| crystal | symmetry | case | experiment | functional | remark | WF [eV] |
|---|---|---|---|---|---|---|
| Co2Pd | I4/mmm | (110) surface, 9.4 Å film | - | GGA-PBE | - | 4.79 |
| SrNi2Ge2 | I4/mmm | (101) surface, 7.7 Å film | - | GGA-PBEsol | - | 4.30 |
| HfZrN2 | C2/m | (010) surface, 7.9 Å film | - | vdW-DF-cx | - | 4.03 |
| rhombohedral WSTe | R3m, no. 160 | 2D form, 4-layer slab | - | LDA | doubtful | 5.98 |
| cubic palladium (Pd) | Fm-3m, no. 225 | (111) face, t<sub>film</sub> = 15.7 Å | work function 5.44 eV ((111) face) | optB86b-vdW | - | 5.47 |
| VSi2 | - | (0001) film, about 8 Å thick, with W for the outermost V | - | r²SCAN | - | 4.37 |
| InGaSeTe | - | Cd substituting for In in a sheet, 25% Cd | - | vdW-DF-C09 | doubtful | 4.96 |
| orthorhombic PbSi<sub>2</sub>Ge<sub>3</sub> | Imm2, no. 44 | (010) face, t<sub>film</sub> = 12.2 Å | - | r²SCAN | - | 4.85 |
| cubic MgAg<sub>2</sub>Al | Fm-3m, no. 225 | (110) face, t<sub>film</sub> = 6.9 Å | - | rev-vdW-DF2 | - | 4.46 |
| orthorhombic PtPd<sub>3</sub>Ni<sub>2</sub>Si<sub>3</sub> | Amm2, no. 38 | (010) face, t<sub>film</sub> = 21.1 Å | - | GGA-PBEsol | - | 4.79 |
| MnFePdSi | - | (110) slab, ~8 Å thick, outermost Fe replaced by Cu | - | r²SCAN | - | 4.64 |
| hexagonal manganese antimonide (MnSb) | P6<sub>3</sub>/mmc, no. 194 | (10-10) face, t<sub>film</sub> = 3.4 Å | - | vdW-DF2 | - | 4.65 |